First-principles data

## Zr2Ti3N5 in R-3m, +3% biaxial strain in the (0001) plane
PBEsol results
atomic volume: 10.7 A^3/atom

## Ag4PbP10 in R3m
PET-MAD-S 1.6 (machine-learned potential) results
remark: without LO-TO splitting
highest phonon wavenumber at q = 0 (without LO–TO splitting): 453 cm-1

## Al2AsSb in Cm, +1.6% biaxial strain in the (100) plane
PBEsol results
cell length a: 21.65 Å
length of lattice vector b: 4.259 Å
unit-cell parameter c: 7.369 Å
calculated density: 3.907 g cm⁻³
avg. NN distance rNN: 2.540 Å
d_min(Sb–first shell): 2.625 Å

## KYAg8 in C2/m, -4.5% biaxial strain in the (001) plane
MACE-MPA-0 (machine-learned potential) results
atomic volume: 23.0 A^3/atom

## SrNb2C2 in P2/m, -2% biaxial strain in the (001) plane
PBEsol results
calculated band-gap energy: 0.00 eV

## InBTeF4 in F-43m
r2SCAN results
remark: doubtful
mean density of states in a window of roughly ±0.2 eV centred on EF: 0.079 states/eV per atom

## FeNiF4 in Cmmm
PBEsol results
maximum atom-resolved spin moment: 3.650 μ_B

## zinc-blende cadmium telluride in F-43m, +2.4% uniaxial strain along [110]
GLLB-SC results
direction-averaged hole mass mh (harmonic mean): 0.199 m₀
experiment: unstrained CdTe (F-43m): hole mass = 0.63 m_e

## moncheite (platinum ditelluride), -1% biaxial strain in the (10-10) plane
rev-vdW-DF2 results
remark: without LO-TO splitting
highest phonon wavenumber at q = 0 (without LO–TO splitting): 166 cm-1

## ZnIn6SiN8 in P3m1
GFN1-xTB (tight binding) results
remark: without LO-TO splitting
highest phonon wavenumber at q = 0 (without LO–TO splitting): 636 cm-1

## Mn3NiN in Pm-3m
RPBE results
mean density of states in a window of roughly ±0.2 eV centred on EF: 0.728 states/eV per atom
spin polarization near EF: 23.74 %
maximum atom-resolved spin moment: 2.933 μ_B

## beta-yttrium disilicate, +1.5% uniaxial strain along [010], other dimensions held
PBE0@PBE results
calculated direct gap Eg,dir: 7.270 eV

## Al2AsBi in P3m1
PET-OMat-S (machine-learned potential) results
bulk elastic modulus: 48 GPa

## TaSe2, sheet
PET-MAD-S 1.6 (machine-learned potential) results
remark: without LO-TO splitting
highest phonon wavenumber at q = 0 (without LO–TO splitting): 262 cm-1

## MnP-type platinum monogermanide, -1% uniaxial strain along [010]
PBE results
maximum distance from Pt to its first-shell neighbors: 3.028 Å
mean strain normal to the load axis: 0.385 %

## Si7C3Ge4 in Imm2, at 10 GPa
PBEsol results
maximum distance from Ge to its first-shell neighbors: 2.287 Å
relative change in volume ΔV/V0: -7.042 %

## In2Ga2AlP5 in R3m, -3.6% biaxial strain in the (0001) plane, other dimensions held
r2SCAN results
direction-averaged hole mass mh (harmonic mean): 0.322 m₀
ΔE vs. the undeformed cell: 38.67 meV/atom
mean in-plane stress σ∥ (positive = tensile): -8.159 GPa

## Hf2N2S in P63/mmc
PET-MAD-S 1.6 (machine-learned potential) results
bulk elastic modulus: 169 GPa

## wurtzite copper(I) chloride in P63mc
PBE+D3(BJ) results
remark: without LO-TO splitting
highest phonon wavenumber at q = 0 (without LO–TO splitting): 273 cm-1
experiment: CuCl (F-43m): highest zone-centre phonon = 173 cm⁻¹ (single crystal, 80 K, Raman)

## NbNiSi in F-43m, at 1.5 GPa
revTPSS results
mean density of states in a window of roughly ±0.2 eV centred on EF: 0.864 states/eV per atom
average electron speed at the Fermi level: 3.306 10⁵ m/s

## Ta2NbCo9 in P-3m1
rSCAN results
mean density of states in a window of roughly ±0.4 eV centred on EF: 0.891 states/eV per atom

## HfZrN2 in Pmmn, +2% biaxial strain in the (001) plane, other dimensions held
PBEsol results
mean density of states in a window of roughly ±0.2 eV centred on EF: 0.281 states/eV per atom
ΔE vs. the undeformed cell: 18.35 meV/atom
mean in-plane stress σ∥ (positive = tensile): 12.16 GPa

## MnP-type iron monophosphide in Pnma, -1% biaxial strain in the (010) plane
PBE results
cell length a: 5.107 Å
length of lattice vector b: 3.077 Å
unit-cell parameter c: 5.713 Å
calculated density: 6.422 g cm⁻³
avg. NN distance rNN: 2.215 Å
d_min(P–first shell): 2.215 Å
experiment: FeP (Pnma): a = 5.099, b = 3.251, c = 5.695 Å (diffraction, on the paper's own axes); unstrained FeP (orthorhombic, Pnma): density = 6.07 g/cm³

## GeSi2 in C2/c, -3.6% biaxial strain in the (001) plane
PBE results
atomic volume: 20.2 A^3/atom

## NbMoCo6 in P-6m2, -1.5% uniaxial strain along [0001]
PET-OMat-S (machine-learned potential) results
ΔE vs. the undeformed cell: 3.061 meV/atom
stress along the uniaxial loading direction (positive for tension): -5.653 GPa

## AlRuO3 in Pm-3m
r2SCAN results
remark: not the ground state; doubtful
mean density of states in a window of roughly ±0.2 eV centred on EF: 0.081 states/eV per atom
maximum atom-resolved spin moment: 3.585 μ_B

## beta-MoSi2 in P6222
LDA results
remark: without LO-TO splitting
highest phonon wavenumber at q = 0 (without LO–TO splitting): 422 cm-1
experiment: MoSi2 (I4/mmm): highest zone-centre phonon = 440 cm⁻¹ (Raman scattering)

## NaTiNBr in R3m, -1.5% biaxial strain in the (0001) plane
AM05 results
mean density of states in a window of roughly ±0.2 eV centred on EF: 0.434 states/eV per atom
average electron speed at the Fermi level: 1.685 10⁵ m/s
spin polarization near EF: 9.78 %
maximum atom-resolved spin moment: 0.724 μ_B
ΔE vs. the undeformed cell: 4.671 meV/atom
mean in-plane stress σ∥ (positive = tensile): -3.065 GPa

## Hf2ZrTiO8 in Cm, at 4 GPa
HSE06 results
calculated direct gap Eg,dir: 4.704 eV

## CdZnF4 in Cmmm, -3% uniaxial strain along [100]
HSE06@PBE results
calculated direct gap Eg,dir: 5.350 eV

## Cd2SeTe in P3m1, +2.25% biaxial strain in the (0001) plane
PBE results
cell length a: 4.619 Å
unit-cell parameter c: 7.269 Å
calculated density: 5.333 g cm⁻³
avg. NN distance rNN: 2.745 Å
d_min(Cd–first shell): 2.686 Å
maximum distance from Cd to its first-shell neighbors: 2.865 Å

## GeSi3 in P-4m2
PBEsol results
cell length a: 3.878 Å
unit-cell parameter c: 5.482 Å
calculated density: 3.160 g cm⁻³
avg. NN distance rNN: 2.366 Å